DFT results

According to PBEsol, rock-salt CrN in Fm-3m has a V/N of 8.4 Å^3/atom. Measurements on it find a volume of 8.92 Å³/atom (diffraction).
According to r²SCAN+D4, HfB2O5 in P21/c, no. 14 has a V/N of 8.4 Å^3/atom.
According to LAK, Sr2CdGe2OS6 in P-421m, no. 113 has a V/N of 24.9 Å^3/atom.
According to rVV10, K2O2 in Cmce, no. 64 has a V/N of 19.0 Å^3/atom. When K2O2 (Cmce) is measured, the volume is 19.10 Å³/atom (diffraction).
At the vdW-DF3-opt2 level, NaCl-type LiI shows a V/N of 26.1 Å^3/atom. Measurements on LiI (Fm-3m) find a volume of 27.00 Å³/atom (diffraction).
According to r²SCAN, Zn2P2S6 in C2/m has a V/N of 20.8 Å^3/atom.
According to MS2, Y2C electride in R-3m has a V/N of 22.9 Å^3/atom. In experiments on Y2C (R-3m), the volume is 22.71 Å³/atom (diffraction).
According to r²SCAN+rVV10, EuTiO3 in Pm-3m has a V/N of 11.8 Å^3/atom. In experiments on it, the volume is 11.91 Å³/atom (diffraction).
According to PBEsol, CeVO4 in I41/amd has a V/N of 14.1 Å^3/atom. In experiments on it, the volume is 14.62 Å³/atom (diffraction).
At the rev-vdW-DF2 level, SrB4O7 in Pmn21, no. 31 shows a V/N of 8.4 Å^3/atom. Experimentally, it has a volume of 8.37 Å³/atom (diffraction).
According to LAK, ordered In0.5Al0.5P in I-42d, no. 122 has a V/N of 23.5 Å^3/atom.
According to PBEsol, galena (PbS) has a V/N of 25.6 Å^3/atom. When it is measured, the volume is 25.98 Å³/atom (200 K, diffraction).
According to r²SCAN+rVV10, defect chalcopyrite HgGa2Se4 has a V/N of 25.5 Å^3/atom.
At the revPBE+D3 level, YNi2B2C in I4/mmm, no. 139 shows a V/N of 10.5 Å^3/atom.
At the PBE+D3 level, Ba2GdNbO6 in I4/m, no. 87 shows a V/N of 15.3 Å^3/atom. Experimentally, it has a volume of 15.33 Å³/atom (diffraction).
According to BEEF-vdW, Pd2TiIn in Fm-3m has a V/N of 17.1 Å^3/atom.
At the revPBE level, ScPd in Pm-3m, no. 221 shows a V/N of 18.6 Å^3/atom. When ScPd (Pm-3m) is measured, the volume is 17.69 Å³/atom (diffraction).
According to revTPSS, Ba2B10O17 in P-1, no. 2 (remark: it relaxed far from the starting structure) has a V/N of 11.0 Å^3/atom. Measurements on it find a volume of 10.64 Å³/atom (296 K, diffraction).
According to PBEsol, matlockite-type PbBrF has a V/N of 21.6 Å^3/atom. When it is measured, the volume is 22.10 Å³/atom (diffraction).
At the PBE level, BaGa4Se7 in Pc, no. 7 shows a V/N of 27.9 Å^3/atom. In experiments on it, the volume is 26.01 Å³/atom (93 K, diffraction).
At the r²SCAN+rVV10 level, KSbSe2 in P-1, no. 2 shows a V/N of 30.2 Å^3/atom. In experiments on it, the volume is 30.48 Å³/atom (diffraction).
According to BEEF-vdW, C49 ZrSi2 has a V/N of 16.7 Å^3/atom. Measurements on it find a volume of 16.79 Å³/atom (diffraction).
At the r²SCAN+rVV10 level, Li2In2GeSe6 in Cc, no. 9 shows a V/N of 25.8 Å^3/atom. Measurements on Li2In2GeSe6 (Cc) find a volume of 25.68 Å³/atom (296 K, diffraction).
At the revPBE+D3 level, hexagonal close-packed Lu shows a V/N of 27.8 Å^3/atom. Experiment gives Lu (P63/mmc) a volume of 29.69 Å³/atom (diffraction).
According to LAK, B2 FeAl has a V/N of 13.5 Å^3/atom. As measured, FeAl (Pm-3m) has a volume of 12.32 Å³/atom (diffraction).
According to BLYP, GdC2 in I4/mmm has a V/N of 15.4 Å^3/atom.
At the PBEsol level, pyrophanite (MnTiO3) in R-3, no. 148 shows a V/N of 10.5 Å^3/atom. When it is measured, the volume is 10.89 Å³/atom (diffraction).
According to rev-vdW-DF2, hexagonal Ce2O3 has a V/N of 15.2 Å^3/atom. As measured, Ce2O3 (P321) has a volume of 15.80 Å³/atom (diffraction).
At the BLYP level, Sr2ZnSn2OS6 in P-421m shows a V/N of 27.0 Å^3/atom.
At the optB86b-vdW level, titanite (CaTiSiO5) in C2/c, no. 15 shows a V/N of 11.5 Å^3/atom. In the lab, it shows a volume of 11.49 Å³/atom (diffraction).
At the BEEF-vdW level, tolbachite (CuCl2) shows a V/N of 25.9 Å^3/atom. In experiments on it, the volume is 21.92 Å³/atom (diffraction).
At the PET-OMATPES (a learned potential that was trained on r²SCAN), at its own relaxed structure and not DFT's level, CePt2 in Fd-3m shows a V/N of 19.1 Å^3/atom.